Computed values

According to MACE-MPA-0 (machine-learned potential), hexagonal LuH3O3 (P63) has a volume per atom of 8.3 Å^3/atom. According to GGA-PBE, monoclinic MnFe4Pt2Ni3 (Pm) has a volume per atom of 12.6 Å^3/atom. At the GGA-PBE level, tetragonal Ca2ScTaO6 (I4/m) shows a volume per atom of 12.7 Å^3/atom. At the r²SCAN level, orthorhombic ordered Hf0.5Zr0.5SiO4 (Immm) shows a volume per atom of 10.2 Å^3/atom. At the GGA-PBEsol level, rhombohedral ordered Hf0.8Zr0.2N (R-3m) (+1% axial strain in the [11-20] direction) shows a volume per atom of 11.5 Å^3/atom. In experiments on CoFe (Pm-3m), the volume is 11.66 Å³/atom (diffraction). At the GGA-PBEsol level, orthorhombic CoFe (Cmmm) shows a volume per atom of 10.9 Å^3/atom. At the GGA-PBE level, rhombohedral AuVO2 (R-3m) (remark: doubtful) shows a volume per atom of 15.5 Å^3/atom. At the PBE+D3(BJ) level, orthorhombic NbWMo2S8 (Pmm2) shows a volume per atom of 17.5 Å^3/atom. At the MACE-MPA-0 (machine-learned potential) level, tetragonal BaFe2PbO6 (P4/mmm) ((001) plane strained biaxially by -2.4%) shows a volume per atom of 12.5 Å^3/atom. At the PET-OMat-S (machine-learned potential) level, rhombohedral Ti6VC2N5 (R3m) ((0001) plane strained biaxially by +1.5%) shows a volume per atom of 9.8 Å^3/atom. When unstrained NaHSeO4 (P21/c) is measured, the volume is 13.01 Å³/atom (diffraction). At the SevenNet-0+D3(BJ) (machine-learned potential) level, monoclinic sodium hydrogen selenate (P21/c) (+2.4% axial strain in the [001] direction) shows a volume per atom of 13.2 Å^3/atom. At the PET-OMAD-S (machine-learned potential) level, trigonal Nb4RuAlC2 (P-3m1) shows a volume per atom of 13.9 Å^3/atom. According to PET-OMAD-S (machine-learned potential), Mg3Al2N4 (C2/c) (+2.4% uniaxial strain along [100]) has a volume per atom of 10.9 Å^3/atom. At the r²SCAN level, orthorhombic ordered In0.75Al0.125Ga0.125Se (Amm2) shows a volume per atom of 28.3 Å^3/atom. According to GGA-PBEsol, rhombohedral V2Nb3Ta2C7 (R3m) (-3% axial strain in the [0001] direction) has a volume per atom of 10.2 Å^3/atom. According to GGA-PBE, rhombohedral TaSiGe2 (R3m) has a volume per atom of 23.4 Å^3/atom. According to MACE-MPA-0 (machine-learned potential), monoclinic Mg6SnZnSe8 (C2/m) has a volume per atom of 21.6 Å^3/atom. According to SevenNet-l3i5+D3(BJ) (machine-learned potential), rhombohedral MnFe2Al (R-3m) ((11-20) plane strained biaxially by -2%) has a volume per atom of 10.8 Å^3/atom. According to GGA-PBEsol, Mg3Ti2O7 (Cmc21) has a volume per atom of 10.0 Å^3/atom. According to GGA-PBEsol, cubic MnAuNiIn (F-43m) has a volume per atom of 15.4 Å^3/atom. In experiments on unstrained BN (P63/mmc), the volume is 9.04 Å³/atom (diffraction). At the LDA level, h-boron nitride (-1.6% axial strain in the [0001] direction) shows a volume per atom of 8.5 Å^3/atom. When Mn (I-43m) is measured, the volume is 12.21 Å³/atom (298 K, diffraction). According to GGA-PBEsol, cubic manganese (Fm-3m) (fcc (A1) input geometry) has a volume per atom of 10.4 Å^3/atom. At the Stillinger-Weber (force field) level, monoclinic ordered Cd0.25Zn0.75Se0.5Te0.5 (Pm) ((001) plane strained biaxially by -2.4%) shows a volume per atom of 26.0 Å^3/atom. In experiments on CaFCl (P4/nmm), the volume is 17.23 Å³/atom (diffraction). According to LDA, rorisite (CaFCl) (P4/nmm) has a volume per atom of 15.9 Å^3/atom.